Task: estimate the r2SCAN+D3(BJ) result for BiSbTe$_3$ (P2/m, no. 10).
Answer: computed VBM–CBM gap 0.22 eV

Task: estimate the HSE06 result for ordered In$_{0.6}$Ga$_{0.4}$P (I-4m2, no. 119).
Answer: computed VBM–CBM gap 1.49 eV

Q: What does HSE06@PBE give for the (010) alpha-LiBO$_2$ surface (8.7 Å thick layer)?
A: The computed VBM–CBM gap is 6.89 eV.
As measured, bulk LiBO2 (P21/c) has an optical gap of 7.56 eV (vacuum-UV transmission cutoff).

Q: What does PBE give for the (11-20) ordered Hg$_{0.5}$Zn$_{0.5}$Te surface (P3m1, no. 156) (4.5 Å thick layer)?
A: The computed VBM–CBM gap is 2.00 eV.

Q: What does LDA give for In2B3AlAs6 (Cm)?
A: The computed VBM–CBM gap is 0.00 eV.

Task: estimate the HSE06@PBE result for the (11-20) ordered Ge$_{0.5}$Sn$_{0.5}$S$_{0.5}$Te$_{0.5}$ surface (R3m, no. 160) (8.3 Å thick layer).
Answer: computed VBM–CBM gap 1.41 eV

Q: What does HSEsol give for SrBiSbO6 (P312)?
A: The computed VBM–CBM gap is 3.17 eV.

Task: estimate the HSE03 result for the (10-10) Tl$_4$V$_2$O$_7$ surface (P-3m1, no. 164) (15.8 Å thick layer).
Answer: computed VBM–CBM gap 3.36 eV

Q: What does LDA (VWN) give for a sheet of BAs (P63/mmc) (3 layers) (remark: doubtful: the gap is so narrow that the bands may be crossed or inverted)?
A: The computed VBM–CBM gap is 0.08 eV.
As measured, bulk BAs (cubic (zinc blende), F-43m) has a band gap of 1.82 eV (single crystal, 300 K, UV-visible absorption).

Task: estimate the PBE result for TiSi$_4$C$_5$ (Cm, no. 8).
Answer: computed VBM–CBM gap 1.14 eV

Q: What does PBE+D3(BJ) give for a (001) surface slab of LiBr (roughly 14 Å in thickness, outermost Li sites occupied by Ag)?
A: The computed VBM–CBM gap is 1.11 eV.

Task: estimate the revTPSS result for HfSiO$_4$ (Cmmm, no. 65).
Answer: computed VBM–CBM gap 1.88 eV
Measurements on HfSiO4 (amorphous) find a band gap of 6.0 eV.

Task: estimate the rev-vdW-DF2 result for the (11-20) surface of Cd3S2Se (P3m1) (4.3 Å film).
Answer: computed VBM–CBM gap 1.91 eV

Task: estimate the HSE06@PBE result for the (11-20) surface of GeSi3 (R3m) (3.9 Å film, hydrogen-capped).
Answer: computed VBM–CBM gap 2.85 eV

Q: What does GLLB-SC give for SnSi$_2$Ge$_3$ (I-4m2, no. 119)?
A: The computed VBM–CBM gap is 0.50 eV.

Q: What does HSE06@PBE give for the (100) surface of Ge4Si (C2/m) (11.4 Å film, hydrogen-capped)?
A: The computed VBM–CBM gap is 1.63 eV.
When bulk Ge0.8Si0.2 (diamond, random alloy, Fd-3m) is measured, the band gap is 0.85 eV (300 K).

Task: estimate the PBEsol result for a (001) film of NiO (about 8 Å thick, with Zn for the outermost Ni).
Answer: computed VBM–CBM gap 0.00 eV

Task: estimate the PBE+D3(BJ) result for a two-dimensional crystal of ordered HfS$_{0.5}$SeTe$_{0.5}$ (Cm, no. 8) (2-layer stack).
Answer: computed VBM–CBM gap 0.00 eV

Q: What does HSE06@PBE give for ordered Sr$_{0.5}$Ca$_{0.5}$WO$_4$ (I-4, no. 82)?
A: The computed VBM–CBM gap is 6.07 eV.

Task: estimate the PBE result for the (001) orthorhombic SrCuO$_2$ surface (8.0 Å thick layer).
Answer: computed VBM–CBM gap 0.56 eV
In experiments on bulk SrCuO2 (Cmcm), the band gap is 1.42 eV (single crystal, 300 K, polarized absorption).

Task: estimate the LDA result for the (11-20) ordered In$_{0.25}$Ga$_{0.5}$Al$_{0.25}$Sb surface (P3m1, no. 156) (6.6 Å thick layer).
Answer: computed VBM–CBM gap 0.46 eV

Q: What does WC give for NaCl-type LaTe?
A: The computed VBM–CBM gap is 0.00 eV.
Measurements on LaTe (Fm-3m) find a band gap of 0 eV (NaCl type, a metal, no gap).

Task: estimate the GLLB-SC result for the (110) zinc-blende MgSe surface (F-43m, no. 216) (4.2 Å thick layer).
Answer: computed VBM–CBM gap 6.06 eV
As measured, bulk MgSe (zincblende, F-43m) has a band gap of 4.0 eV.

Q: What does PBEsol give for the (100) surface of TiVCo2Si2 (Pmn21) (7.2 Å film)?
A: The computed VBM–CBM gap is 0.00 eV.